First-principles data

- tin zinc oxide (SnZnO₂) in P4mm: HSE06@PBE calculated E_g 2.21 eV
- layered α-LiAlO₂, +2.4% biaxial strain in (0001), no Poisson relaxation: PBE calculated E_g 5.49 eV
- ordered InSe₀.₅S₀.₅, 2D slab, uniaxial ΔL/L_0 = +4% along the in-plane direction orthogonal to a shortest lattice vector: PBEsol+D3 calculated E_g 1.54 eV
- Ir-Ag-Ga compound IrAgGa₆ in P6̄m2, at 4 GPa: SCAN calculated E_g 0.00 eV
- Zr₂Ti₂CN₃ in R3̄m, (0001) biaxial strain, ε = -0.75%: r2SCAN calculated E_g 0.00 eV
- calcium lead titanium oxide (Ca₂PbTiO₆) in I4/m: PBEsol calculated E_g 1.63 eV
- MgZn2O3 in Cm: LDA calculated E_g 1.26 eV; vs expt.: MgZn2O3 (alloy, P63mc): band gap 3.99 eV (film, optical transmission)
- tantalum niobium oxide (TaNbO₅) in Cm: AM05 calculated E_g 2.23 eV
- GeBiSb₃Te₇ in P3m1: LDA (remark: doubtful: the gap is so narrow that the bands may be crossed or inverted) calculated E_g 0.03 eV
- aluminum hafnium zirconium carbide (Al₄HfZrC₅) in R3m: AM05 calculated E_g 0.00 eV
- NbS₂Cl₂ in C2/m, uniaxial strain ∥ [001]: -3.6%, transverse dimensions constant: HSE06@PBE calculated E_g 2.10 eV; vs expt.: unstrained NbS2Cl2 (C2/m): band gap 1.89 eV (single crystal, 298 K, indirect, optical absorption)
- Cu3Pd5 in I4/mmm, on the lattice of Cu3Ni5: PBEsol calculated E_g 0.00 eV
- lanthanum lutetium oxide (LaLuO₃) in P3m1, +1.6% biaxial strain in (0001), no Poisson relaxation: AM05 calculated E_g 4.04 eV; vs expt.: unstrained LaLuO3 (perovskite, Pnma): optical gap 5.6 eV
- yttrium scandium aluminum nitride (YSc₄AlN₆) in P4mm, +2% biaxial strain in (001), no Poisson relaxation: vdW-DF-C09 calculated E_g 0.00 eV
- ordered NiSi₀.₂₅Ge₀.₇₅ in Pm, -2.4% biaxial strain in (100), no Poisson relaxation: SCAN calculated E_g 0.00 eV
- MnNi3F8 in P2/m: HSE06 calculated E_g 4.14 eV